Calculations on RuCo3 in P-6m2 with GGA-PBEsol yield a crystal density of 10.29 g/cc, a mean distance to the closest neighbouring atom of 2.451 Å, a lattice parameter a of 2.553 Å, a unit cell dimension c of 7.947 Å and an average Ru-site bond length (12 nearest neighbors) of 2.536 Å.
Calculations on InBAsBi in R3m with PBE+D3(BJ) yield a mean density of states in a window of roughly ±0.2 eV centred on EF of 0.060 states/eV per atom.
With LDA, we obtain for InAg3O2 in Cmce a mean density of states in a window of roughly ±0.4 eV centred on EF of 0.139 states/eV per atom.
With GGA-PBEsol, we obtain for PdNi2 in P63/mmc (at 7.5 GPa) a lattice parameter a of 4.084 Å, a unit cell dimension c of 4.872 Å, a crystal density of 10.56 g/cc, a mean distance to the closest neighbouring atom of 2.384 Å, a smallest first-neighbour distance of palladium of 2.358 Å and a largest Pd–ligand distance in the first coordination shell of 2.654 Å.
Calculations on Ta2Nb3As5 in R-3m with PET-OMAD-S (machine-learned potential) yield a formation enthalpy of -0.19 eV per atom.
Calculations on cobalt ferrite in Fd-3m (-2% biaxial strain in the (001) plane) with PBE+U yield a net spin moment of 1.86 μB per atom. In the lab, unstrained CoFe2O4 (Fd-3m) shows a saturation moment per atom of 0.543 μB.
Calculations on Cu2GaAlO4 in Pnnm (-4.5% biaxial strain in the (001) plane) with HSEsol yield a calculated minimum direct energy gap of 3.452 eV.
Calculations on BST50 in Amm2 with rigid-ion Morse (force field) (remark: doubtful) yield a lowest q = 0 optical phonon frequency ν_opt (minus sign if imaginary) of 117.6 cm^-1.
Calculations on Al8P7As in Cm (+2% biaxial strain in the (010) plane) with PBE+D3(BJ) yield a calculated E_gap of 0.40 eV.
Calculations on InGaN2 in P3m1 with LDA yield a V/N of 13.2 Å^3/atom.
With r²SCAN, we obtain for CoNi3Si8 in P4/mmm a lattice parameter a of 3.796 Å, a unit cell dimension c of 10.61 Å, a crystal density of 4.990 g/cc and a mean distance to the closest neighbouring atom of 2.301 Å.
Calculations on BiSbSe3 in R3m (-0.5% uniaxial strain along [11-20]) with PBE+D3(BJ) yield an energy difference ΔE with respect to the unstrained lattice of 0.141 meV per atom and a σ_uniaxial (tensile > 0) of -0.320 GPa.
Calculations on Bi2Se2ICl in Pmn21 with MACE-MPA-0+D3(BJ) (machine-learned potential) (remark: doubtful: it relaxed to a cell whose proportions differ from the given one's by over 8%) yield a formation enthalpy of -0.70 eV per atom.
Calculations on LaHfNO2 in Pmma (on the lattice of LaTiNO2) with GGA-PBE yield a reciprocal of the direction-averaged inverse hole effective mass of 0.554 m_e.
Calculations on AlVO4 in Cmmm with r²SCAN yield a V/N of 9.2 Å^3/atom.
Calculations on NaAgLi2H8N4 in C2 (+3.6% uniaxial strain along [001], other dimensions held) with vdW-DF2 yield a me* of 0.56 m_e.
With PBE+D3+SOC, we obtain for Cd2SnGeO6 in R3 (+0.5% biaxial strain in the (0001) plane) a calculated minimum direct energy gap of 0.461 eV.
Calculations on NiCu5 in P4/mmm (+0.5% uniaxial strain along [100]) with GGA-PBEsol yield a mean density of states in a window of roughly ±0.2 eV centred on EF of 0.465 states/eV per atom, an energy difference ΔE with respect to the unstrained lattice of 0.146 meV per atom and a σ_uniaxial (tensile > 0) of 0.798 GPa.
Calculations on CaCu5-type SrCu5 in P6/mmm with GGA-PBEsol yield a lowest q = 0 optical phonon frequency ν_opt (minus sign if imaginary) of 83.27 cm^-1.
Calculations on AlB7N8 in Imm2 with PBE+D3(BJ) (remark: doubtful) yield a me* of 0.72 m_e.
With GGA-PBEsol, we obtain for Hf2ZrGeO8 in P-4m2 a crystal density of 8.380 g/cc, a mean distance to the closest neighbouring atom of 2.004 Å, a lattice parameter a of 3.505 Å, a unit cell dimension c of 10.47 Å and an average Ge-site bond length (4 nearest neighbors) of 1.965 Å.
With LDA, we obtain for diamond-cubic germanium in Fd-3m a ν_VRH of 0.198, a Vickers hardness HV from an empirical formula of 8.312 GPa, an aggregate compressional wave velocity VP of 5.144 km s⁻¹, a S-wave velocity of the polycrystalline material of 3.158 km s⁻¹ and an elastic Debye temperature θD of 371.2 K. In experiments on Ge (Fd-3m), the Poisson's ratio is 0.28, the microindentation hardness is 800 kgf/mm² (single crystal), the longitudinal speed of sound is 5.18 km/s (293 K), the transverse speed of sound is 3.26 km/s and the Debye temperature is 374 K (diamond, 300 K).
Calculations on CdZnHg2Te4 in P-42m (+2% uniaxial strain along [001]) with CHGNet 0.3.0 (machine-learned potential) yield an energy difference ΔE with respect to the unstrained lattice of 0.189 meV per atom and a σ_uniaxial (tensile > 0) of 0.109 GPa.
Calculations on TaW4Nb3 in Cmmm with WC yield a mean density of states in a window of roughly ±0.2 eV centred on EF of 0.685 states/eV per atom.
With LDA (VWN), we obtain for W2SSe3 in P-3m1 (P-3m1 order with 5% unlike pairs) (remark: doubtful: it includes the strain energy of another functional's geometry) a ΔE relative to the P3m1 configuration of 1.146 meV per atom.
Calculations on Ge3Sb2Se3Te3 in C2/m with GGA-PBEsol yield a lattice parameter a of 13.04 Å, a unit cell dimension b of 5.739 Å, a unit cell dimension c of 8.210 Å, a crystal density of 6.215 g/cc, a mean distance to the closest neighbouring atom of 2.793 Å and an angle between the a and c axes of the conventional cell of 109.9 °.
With GGA-PBE, we obtain for C15b ZrNi5 a lattice parameter a of 6.704 Å, a crystal density of 8.481 g/cc, a mean distance to the closest neighbouring atom of 2.494 Å, a smallest first-neighbour distance of nickel of 2.351 Å and a largest Ni–ligand distance in the first coordination shell of 2.903 Å. As measured, it has a = 6.707 Å (AuBe5 type, powder).
Calculations on zirconium titanate in Cmmm (+2% biaxial strain in the (001) plane, other dimensions held) with HSE06 yield a calculated minimum direct energy gap of 3.691 eV. Measurements on unstrained ZrTiO4 (alloy, Pbcn) find a band gap of 3.65 eV (diffuse reflectance at room temperature).
With PBE+D3(BJ), we obtain for W4Se7Te in P3m1 (+1% biaxial strain in the (0001) plane) a V/N of 20.7 Å^3/atom.
Calculations on platinum dialuminide in Fm-3m (on the lattice of PtIn2) with GGA-PBE (remark: without LO-TO splitting) yield a maximum zone-center phonon frequency (no LO-TO splitting) of 156 cm^-1.
With PET-OMAD-S (machine-learned potential), we obtain for In3Ga2BN6 in P3m1 (at 2.5 GPa) a V/N of 12.3 Å^3/atom.
Calculations on TaRu6N7 in R-3 (on the lattice of TaNb6N7) with GGA-PBEsol (remark: doubtful: the average over energy may be far from the value at the Fermi level itself, and can even change the other way) yield a mean density of states in a window of roughly ±0.4 eV centred on EF of 0.481 states/eV per atom.